Calculated properties

At the rVV10 level, Zr2S2SeTe (space group P3m1, #156) (remark: without LO-TO splitting) shows a highest zone-center phonon of 304 cm⁻¹. According to PET-OMAD-S (machine-learned potential), SrAl2P2 (space group P63/mmc, #194) has a bulk modulus of 65 GPa. According to r2SCAN, Hg3Zn5S7Se (space group P3m1, #156) has an electron effective mass of 0.13 electron masses. At the PBEsol level, LiSrCuF6 (space group P312, #149) (uniaxial [1-100] strain of +2.25%, laterally clamped) shows a magnetic moment of 0.2 μB per atom. At the PBEsol level, MgB2GeO6 (space group R-3, #148) ((11-20) plane strained biaxially by +3%) shows a volume of 9 Å³ per atom. At the r2SCAN level, ZnTe (zinc telluride) (space group F-43m, #216) (pressurized to 2 GPa) shows a volume of 28 Å³ per atom. As measured, ZnTe (F-43m) at ambient pressure has a volume of 28.22 Å³/atom (diffraction). At the EV93 level, Na2LiI3Br6 (space group C2/m, #12) shows a hole mass (harmonic mean over directions) of 1.463 m_e. At the HSE06 level, Cs2MoF5 (space group P4/mmm, #123) (remark: not the ground state) shows a volume of 24 Å³ per atom. According to PBEsol, H4PbNCl3 (space group R3, #146) (pressurized to 12 GPa) has a volume of 14 Å³ per atom. According to PBEsol, theta-manganese mononitride (space group I4/mmm, #139) (-3% [110] uniaxial strain) has a magnetic moment of 0.0 μB per atom. According to evGW@r2SCAN, Sr3CaSe4 (space group Cmmm, #65) has a calculated band gap of 4.0 eV. According to r2SCAN, HfZrAl2 (space group Amm2) has a formation energy of -0.5 eV per atom. According to PBE0, Rb4Se3S (space group P3m1, #156) has an elastic constant C33 of 14.61 GPa, an elastic constant C44 of 8.29 GPa, a Poisson's ratio (Hill average) of 0.255, a longitudinal speed of sound in a polycrystal of 2.666 km/s, a transverse speed of sound in a polycrystal of 1.528 km/s and an elastic Debye temperature of 150.1 K. According to PBEsol, Cs3TaS2Po2 (space group Fmm2, #42) (remark: doubtful) has a hole mass (harmonic mean over directions) of 0.947 m_e. According to PBEsol, BaZn2P2 (space group P-3m1, #164) has a lowest optical phonon at the zone centre (negative if imaginary) of 72.03 cm⁻¹, a mean lattice thermal conductivity at 300 K of 6.230 W/(m K), a lattice thermal conductivity across the c axis at 300 K of 6.915 W/(m K), a lattice thermal conductivity along the c axis at 300 K of 4.860 W/(m K) and a mean lattice thermal conductivity at 300 K with a single isotope of each element of 6.451 W/(m K). At the r2SCAN+rVV10 level, WMo3S6Te2 (space group P3m1, #156) shows a lattice constant a of 3.259 Å, a lattice constant c of 25.85 Å, a density of 6.420 g/cm³ and a mean distance to the nearest neighbour of 2.464 Å. At the TPSSh level, Sr3GeO5 (space group P-43m) (at 15 GPa) shows a calculated smallest direct gap of 3.741 eV. According to PBEsol+D3(BJ), In5NSb4 (space group I-4, #82) has a volume of 29 Å³ per atom. At the WC level, Pb2GeSi9 (space group P3m1) (remark: doubtful: it includes the strain energy of another functional's geometry) shows a formation energy of 0.2 eV per atom. According to r2SCAN, ZrCu2 (space group P21/m, #11) (constrained to the ZrGe2 lattice) has a mean distance to the nearest neighbour of 2.634 Å and a mean distance from the Cu site to its first shell of neighbours of 2.769 Å. At the r2SCAN+rVV10 level, Pb2Sn2SeS2Te (space group Cm) shows a formation energy of -0.5 eV per atom. According to rev-vdW-DF2, ZrWS2Te2 (space group P3m1) has a volume of 24 Å³ per atom. At the rVV10 level, As2Sb2SeSTe4 (space group P2/m, #10) shows a volume of 30 Å³ per atom. According to PBEsol, α-Zn2V2O7 (space group C2/c) (+1.5% shear strain between [010] and [100]) (remark: without LO-TO splitting) has a highest zone-center phonon of 964 cm⁻¹.